Formula, Symmetry, System, Theory, Remark, Mean atomic volume [Å^3/atom], experiment
Ba2Nb2O7, "C2/m, no. 12", -, MACE-MPA-0 (machine-learned potential), -, 21, -
Mg2LuNbO6, "R3, no. 146", -, r²SCAN+rVV10, -, 11, -
LiAu2Sn, "Fm-3m, no. 225", -, PET-OMat-S (machine-learned potential), -, 19, -
MgTiCu2Ga2, "P-3m1, no. 164", -, PBEsol, -, 15, -
SrCaF4, I41/amd, -, HSE06, -, 15, -
InGa2Te2Se, Cm, -, MACE-MPA-0+D3(BJ) (machine-learned potential), -, 30, -
AgB, "R-3m, no. 166", -, rev-vdW-DF2, -, 12, -
Hf3Ru2Ni, "P4/mmm, no. 123", -, PBEsol, -, 16, -
ordered ZnGe0.5Si0.5N2, "I-42m, no. 121", -1% uniaxial strain along [001], PBEsol, -, 11, -
Ba2MgIn3, "Cm, no. 8", +1.5% biaxial strain in the (001) plane, SevenNet-l3i5 (machine-learned potential), -, 34, -
Ta2Te, "P4/nmm, no. 129", -, r²SCAN+D3(BJ), -, 21, -
Fe2Co2Ni3Pt, "Fmmm, no. 69", -, EAM (force field), -, 11, -
TiNb3, P4/mmm, -, vdW-DF2, -, 19, -
CaAu2In, "I4/mmm, no. 139", -, HSE06, -, 22, -
Zr2PtPd, "Cmmm, no. 65", -, r²SCAN+rVV10, -, 18, -
Sc3In2GaN6, "Amm2, no. 38", -, BEEF-vdW, -, 12, -
CuAgGe2N2O2, Pm, -, r2SCAN, -, 14, -
LiO, "C2/m, no. 12", -, PBEsol, -, 9, LiO (P63/mmc): volume = 8.37 Å³/atom (diffraction)
rock-salt InN, -, +3% uniaxial strain along [110], PBEsol, -, 13, unstrained InN (P63mc): volume = 15.39 Å³/atom (diffraction)
TiV2Ga3, "Cmmm, no. 65", +2.4% uniaxial strain along [010], PET-OMAD-S (machine-learned potential), -, 14, -
Ta3W5, I-4m2, -, PET-OMAD-S (machine-learned potential), -, 16, -
MgY2SiN4, "I-42m, no. 121", -, r²SCAN+D3(BJ)-ATM, -, 14, -
Au3Cu5, "Cmmm, no. 65", -, r²SCAN+SOC, -, 14, -
MgGa5, "R32, no. 155", -, rev-vdW-DF2, -, 19, -
AuHg2BSe2S2, "Pmn2_1, no. 31", -, PBEsol, -, 22, -
LaCoGe3, "I4mm, no. 107", -, optB88-vdW, -, 20, volume = 18.67 Å³/atom (diffraction)
RbKMgH4, "I4mm, no. 107", -, PBEsol, -, 16, -
LiBiTi2O6, "P4mm, no. 99", -, MACE-MPA-0+D3(BJ) (machine-learned potential), -, 13, -
Sc2ZrGaC, "P4/mmm, no. 123", -, HSE06, -, 18, -
Hf2RuTiO8, "Cmmm, no. 65", -, MACE-MPA-0 (machine-learned potential), -, 12, -
NiAgCu2, P4mm, -, vdW-DF2, doubtful: it relaxed to a cell whose proportions differ from the given one's by over 8%, 14, -
Ni2AuCu, "C2/m, no. 12", -, PBEsol, -, 12, -